Simulation summary

## LiTi3O6 (R3, No. 146), neutral titanium vacancy (site 2 of 3), 40-atom simulation cell
DFT-HSE06 results
total spin magnetic moment of the cell: 0.000 μB
maximum atom-resolved spin moment: 0.000 μB

## ZrTiFe2 (P4/mmm), (110) surface, 8.5 Å film
PBEsol+DMFT results
maximum long-time d-shell magnetic moment in the paramagnetic phase: 0.558 μB
largest instantaneous d-shell magnetic moment: 1.847 μB
mass enhancement m*/m: 1.516

## Ba2MgAu4Si3 (P-4m2, No. 115)
r²SCAN+D3(BJ) results
DOS within ~0.4 eV of EF: 0.390 states/eV per atom

## Sc3CuAl2, (101)-cut slab, ~12 Å slab cut parallel to the {310} planes of the cubic parent structure
DFT-PBEsol results
DOS within ~0.2 eV of EF: 0.692 states/eV per atom

## SrCu2Sn (P63/mmc), (10-10) surface, 7.6 Å film
rev-vdW-DF2 results
workfunction: 3.45 eV

## Sr2RuCo3Ge4 (C222), Au substituting for Co (site 2 of 3), 1 in 9
DFT-r2SCAN results
a: 5.878 Å
unit-cell edge length b: 5.880 Å
c-axis lattice parameter: 10.61 Å
⟨d⟩ from the doped site to its 4 NNs: 2.537 Å
lattice volume change on a per-atom basis: 2.361 %

## TaCo2Al (Fm-3m), Ge substituting for Co, 1 in 16
DFT-PBEsol results
a: 5.916 Å
⟨d⟩ from the doped site to its 8 NNs: 2.632 Å
lattice volume change on a per-atom basis: 1.429 %

## hcp Sn (P6_3/mmc, No. 194), (0001) face, film thickness 10.7 Å
DFT-HSE06 results
calculated electronic band gap: 0.00 eV
measured: bulk Sn (Fd-3m): band gap = 0 eV (at an unstated temperature)

## Hf2ZrC2N (P3m1, No. 156)
DFT-HSE06 results
DOS within ~0.4 eV of EF: 0.130 states/eV per atom

## Hg2Zn3S4Se (I-4m2, No. 119)
DFT-r2SCAN results
directionally averaged hole effective mass (harmonic mean): 0.258 mₑ

## ZrPdAg (P6_3/mmc, No. 194)
DFT-PBEsol results
lowest zone-center optical phonon frequency (negative if imaginary): -37.45 cm^-1

## BaTiAsPO8 (P3)
EV93 results
remark: doubtful
average electron effective mass: 4.36 mₑ

## InGeI3 (Cmcm), (110) surface, 4.1 Å film
DFT (LDA) results
remark: doubtful: the cell's symmetry or starting geometry may have kept it from a lower structure
valence band maximum below the vacuum level: 6.10 eV

## La2Ag3CuAl4 (C222, No. 21), barium-on-lanthanum substitution, 1/6 substitution
r²SCAN-L results
remark: doubtful: it includes the strain energy of another functional's geometry
ΔE_sub: 0.97 eV

## SiSn (P6_3mc, No. 186), (11-20) face, d_slab = 8.4 Å, hydrogen termination
DFT-r2SCAN results
calculated smallest valence-to-conduction band gap at the same k-point: 2.021 eV

## B2 LaTl, (110) face, film thickness 5.5 Å
r²SCAN+SOC results
calculated electronic band gap: 0.00 eV

## cubic BaSnO3 (Pm-3m), Lu substituting for Sn, 1 in 8
vdW-DF-cx results
remark: doubtful
total spin magnetic moment of the cell: 0.018 μB
maximum atom-resolved spin moment: 0.002 μB

## In3AlAs4 (I-42m, No. 121), neutral indium vacancy (site 1 of 2), 40-site supercell, all Δμ = 0 relative to the elemental phases
DFT-PBEsol results
remark: doubtful
formation enthalpy: 3.43 eV

## Mn4AuSiC2 (P-6m2, No. 187), neutral antisite silicon on the manganese sublattice (site 1 of 2), 32-atom simulation cell
DFT-r2SCAN results
average outward breathing displacement of the defect's nearest neighbours: -0.023 Å
maximum displacement of a host atom from its unrelaxed position: 0.089 Å

## Yb5Au3 (I4/mcm, No. 140)
DFT-PBEsol results
DOS within ~0.4 eV of EF: 6.546 states/eV per atom

## KCN6O2 (P-1), (010) surface, 12.1 Å film
DFT-PBEsol results
E_vac − E_CBM: 3.47 eV

## ZrReSe4 (P-1, No. 2), neutral rhenium vacancy, 36-site supercell, all Δμ = 0 relative to the elemental phases
r²SCAN+D3(BJ) results
formation enthalpy: 2.91 eV

## Pb8Se3TeS4 (Pm, No. 6)
DFT-r2SCAN results
average volume per atom: 28.8 Å³ per atom

## Yb3Co (Pnma, No. 62), (100) face, film thickness 3.6 Å
r²SCAN+SOC results
remark: 4f levels left out
calculated electronic band gap: 0.00 eV